First-principles data

compound & symmetry & system & method & remark & magnetic moment [Bohr magnetons per atom] & lab value \\
\hline
InFeRh4Al2 & P4/mmm & - & N12 & not the ground state & 0.49 & - \\
Ni2CoAl4 & P4/mmm & - & r2SCAN meta-GGA & - & 0.21 & - \\
Co5Pt2Pd & R3m & spins alternating (11-20) planes & GGA-PBEsol & - & 0.00 & - \\
H$_6$VO$_3$F$_3$ & R3m & at p = 3 GPa & r2SCANh & - & 0.15 & - \\
Lu$_4$Sc$_2$RhO$_{12}$ & P1 & - & r2SCAN+rVV10 & - & 0.16 & - \\
Al2 Pd5 U1 & #139 & - & vdW-DF-cx & - & 0.27 & - \\
Hf$_2$CrSi$_2$ & C2/m & FM state & r2SCAN+rVV10 & - & 0.36 & - \\
bcc Fe & Im$\bar{3}$m & up-up-down spin configuration & PBEsol+SOC & - & 0.72 & Fe (bcc, Im-3m): saturation moment per atom = 2.2 μB \\
Sc$_3$Co$_2$Al$_4$ & P$\bar{6}$ & FM state & optB86b-vdW & - & 0.06 & - \\
NpCo$_2$Si$_2$ & I4/mmm & - & PBEsol+SOC & - & 0.00 & - \\
MnRu$_2$Li & R$\bar{3}$m & at p = 12 GPa & TASK & - & 0.00 & - \\
Cu2MnSn & Fm-3m & spins up-up-down-down & DFT-LDA & - & 0.00 & Cu2MnSn (Fm-3m): net moment = 1.03 μB/atom \\
MnGa$_2$PO$_8$ & Cmmm & - & DFT-LDA & - & 0.19 & - \\
Mn$_2$AlB$_2$ MAB phase & - & +2% strain applied along the [001] axis & MVS & - & 0.91 & - \\
Co2InAg3Ru4 & Amm2 & - & HISS & - & 1.25 & - \\
TiNbCo3Al3 & Pmm2 & on the lattice of TiNbRu3Al3 & r2SCAN meta-GGA & - & 0.62 & - \\